Calculated properties

Q: What does HSE give for BaCoC2O6 in R-3m (spins alternating (10-11) planes)?
A: The largest spin moment on one atom is 2.715 μB.

Task: estimate the PBEsol0 result for Sr2MnWO6 in P21/c (+2.4% biaxial strain in the (100) plane, other dimensions held) (remark: not the ground state).
Answer: largest spin moment on one atom 4.455 μB
Experiment gives unstrained Sr2MnWO6 (P21/c) an ordered moment of 4.54 μB (for Mn, 2.4 K, neutron powder diffraction).

Task: estimate the HSEsol result for LuVPO in Pmma (-1% biaxial strain in the (100) plane).
Answer: largest spin moment on one atom 2.105 μB, energy relative to the unstrained cell 2.916 meV/atom and mean in-plane stress, positive in tension -2.845 GPa

Task: estimate the r²SCAN result for trigonal PbCo2F6 in P-31m.
Answer: largest spin moment on one atom 2.759 μB

Task: estimate the HSE result for trigonal BaMnOsO6 in P312 (remark: doubtful).
Answer: largest spin moment on one atom 2.572 μB

Task: estimate the r²SCAN result for Na2MnSnSe4 in I-4 (+2.4% uniaxial strain along [001], other dimensions held).
Answer: largest spin moment on one atom 4.308 μB

Task: estimate the HSE result for monoclinic VSnSe4 in C2/m.
Answer: largest spin moment on one atom 1.753 μB

Q: What does B1WC give for Er2CF2 in P-3m1?
A: The largest spin moment on one atom is 2.922 μB.

Task: estimate the HSE result for orthorhombic IrFeBi2O8 in Cmmm.
Answer: largest spin moment on one atom 4.176 μB

Q: What does DFT-LDA give for tetragonal BaCrS2 in P4/nmm (up-down-up-down spin configuration)?
A: The largest spin moment on one atom is 2.867 μB and the energy relative to the parallel start is -36.90 meV per Cr atom.

Task: estimate the SCAN result for tetragonal HfCr2In in P4/mmm (remark: not the ground state).
Answer: largest spin moment on one atom 2.642 μB

Q: What does GGA-PBEsol give for cubic MgCo2 in Fd-3m (up-up-down-down spin configuration)?
A: The largest spin moment on one atom is 0.487 μB.

Task: estimate the HSE result for tetragonal LaEuMn2O6 in P4/mmm.
Answer: largest spin moment on one atom 6.456 μB

Q: What does HSE give for monoclinic Nb3VAs4Te4 in C2?
A: The largest spin moment on one atom is 2.260 μB.

Task: estimate the GGA-PBEsol result for rhombohedral NiNa2Mn2O6 in R3 (using the NiAg2Mn2O6 cell parameters).
Answer: largest spin moment on one atom 2.698 μB

Q: What does HISS give for monoclinic Ca2V3O8 in C2/m (-0.75% biaxial strain parallel to (001))?
A: The largest spin moment on one atom is 0.852 μB.

Q: What does r²SCAN give for cubic BaCrF6 in Fm-3m (using the SrCrF6 cell parameters)?
A: The largest spin moment on one atom is 1.738 μB.

Q: What does HSE06+D3(BJ) give for trigonal Mo2V2STe7 in P3m1 (under uniaxial strain of +1% in the [0001] direction)?
A: The largest spin moment on one atom is 1.417 μB.

Q: What does HSE12s give for monoclinic Li5IrO4 in C2/m?
A: The largest spin moment on one atom is 1.526 μB.

Task: estimate the rVV10 result for tetragonal LaFe2CoC in P4/mmm (remark: doubtful: the result may owe much to the strain of another method's geometry).
Answer: largest spin moment on one atom 0.978 μB

Task: estimate the LDA+U result for rhombohedral BiVH6 in R-3.
Answer: largest spin moment on one atom 1.849 μB

Task: estimate the HSE result for InFeB2O6 in R-3 (spins parallel).
Answer: largest spin moment on one atom 4.286 μB

Q: What does HSE give for tetragonal Sc5MnPd4 in P4/mmm (ferromagnetic) (remark: doubtful)?
A: The largest spin moment on one atom is 3.925 μB.

Q: What does MGGAC give for monoclinic MgMnCl4 in P2/m?
A: The largest spin moment on one atom is 4.578 μB.

Q: What does HSE03 give for monoclinic Cr2HfZr2S8 in C2/m?
A: The largest spin moment on one atom is 3.098 μB.

Task: estimate the HSE result for wolframite-type MnMoO4 in P2/c (remark: not the ground state).
Answer: largest spin moment on one atom 4.509 μB and median energy of the optical transitions 5.617 eV

Q: What does GGA-PBEsol give for rhombohedral LiLa2FeO6 in R-3 (under uniaxial strain of +1.5% in the [0001] direction) (remark: not the ground state)?
A: The largest spin moment on one atom is 2.286 μB, the energy relative to the unstrained cell is 1.459 meV/atom and the uniaxial stress, positive in tension is 2.972 GPa.

Task: estimate the HSE06+D3 result for β-O in R-3m (-2% biaxial strain parallel to (0001)).
Answer: largest spin moment on one atom 0.831 μB, energy relative to the unstrained cell 1.526 meV/atom and mean in-plane stress, positive in tension -0.233 GPa

Task: estimate the r²SCAN result for rhombohedral Mn2CrGaO6 in R3.
Answer: largest spin moment on one atom 4.241 μB and median energy of the optical transitions 0.920 eV

Q: What does PBEsol+U give for Ba2NiF6 in P-3m1?
A: The largest spin moment on one atom is 1.764 μB.
As measured, Ba2NiF6 (tetragonal, I4/mmm) has an ordered moment of 1.9 μB (for Ni, 4.2 K).

Task: estimate the GGA-PBEsol result for KCrTeO6 in P312 (at 5 GPa).
Answer: largest spin moment on one atom 0.974 μB

Task: estimate the GGA-PBEsol result for cubic K2ReCl6 (remark: not the ground state).
Answer: largest spin moment on one atom 2.292 μB
In experiments on it, the ordered moment is 2.6 μB (for Re, 4.2 K).